Ba3TiS5 in I4/mcm, no. 140 by r²SCAN -> net magnetization 0.00 μB/atom
HT-LiCoO2 by G0W0 from r²SCAN -> theoretical difference between the direct and fundamental G0W0 band gaps without excitonic effects 0.05 eV
Ca2AsBr in R-3m, no. 166 by r²SCAN+rVV10 -> volume per atom 27.8 Å³ per atom
Tl3PS6 in P1 by r²SCAN -> calculated density 4.62 g/cm³, signed distance to the hull of all other phases (positive above) 71 meV/atom, energy of cohesion 3.08 eV per atom
ScPt2Si2 in Pbcm, no. 57 by r²SCAN -> E_f -0.98 eV per atom
CaSc2ThO6 in Pmc2_1, no. 26 by r²SCAN -> calculated density 5.92 g/cm³, energy of cohesion 7.10 eV per atom
RbSnBr3 in Pnma, no. 62 by r²SCAN -> net magnetization 0.00 μB/atom
SrAlSiN3 in Cc, no. 9 by GGA-PBE -> volume per atom 12.5 Å³ per atom
Na2Si5B50O18 in P1, no. 1 by r²SCAN+rVV10 -> volume per atom 8.5 Å³ per atom
HfMo2O8 in P-3m1 by HSE -> theoretical energy gap 4.80 eV
MgSiN2 in R-3m, no. 166 by r²SCAN -> E_f -1.08 eV per atom
NiBeSi in Pnma, no. 62, no spin by GGA-PBE -> volume per atom 10.4 Å³ per atom
NaCuMnTe2 in P63/mmc by r²SCAN -> calculated density 5.14 g/cm³, energy of cohesion 3.15 eV per atom, D(EF) 0.00 per eV per atom
FeRuO4 in Cmmm, no. 65 by HSE -> bandgap calculated with the HSE06 hybrid functional 0.81 eV
Ca2Ge2ICl5 in P-3m1, no. 164 by r²SCAN+rVV10 -> calculated density 3.05 g/cm³, signed distance to the hull of all other phases (positive above) 46 meV/atom, energy of cohesion 3.89 eV per atom
Cs2NaMoF6 in Fm-3m, no. 225 by r²SCAN -> calculated density 4.81 g/cm³, signed distance to the hull of all other phases (positive above) -51 meV/atom, energy of cohesion 4.28 eV per atom
Li3IrO4 in P2/c, no. 13 by GGA-PBE -> net magnetization 0.00 μB/atom
Li2AgBi in F-43m, no. 216 by r²SCAN -> volume per atom 19.6 Å³ per atom; vs measured: volume 19.10 Å³/atom (diffraction)
Eu(OH)Br2 in Pmmn, no. 59 by r²SCAN -> calculated density 5.02 g/cm³, signed distance to the hull of all other phases (positive above) 31 meV/atom, energy of cohesion 3.85 eV per atom, D(EF) 0.12 per eV per atom
Ca2HgPb in Fm-3m, no. 225 by r²SCAN -> net magnetization 0.00 μB/atom
LaAcMo2N6 in Cm, no. 8 by r²SCAN+D4 -> calculated density 7.91 g/cm³
Ta3ReS6 in P6_322, no. 182, compare: mixture by GGA-PBEsol -> volume calculated with the PBEsol functional 16.78 Å³ per atom, PBEsol formation energy -1.032 eV per atom
SnSe in Cmc2_1, no. 36 by HSE -> theoretical energy gap 0.59 eV; vs measured: SnSe (B29, Pnma): band gap 0.88 eV
Tl2Te5 in C2/m, no. 12 by HSE -> theoretical Eg^dir 0.47 eV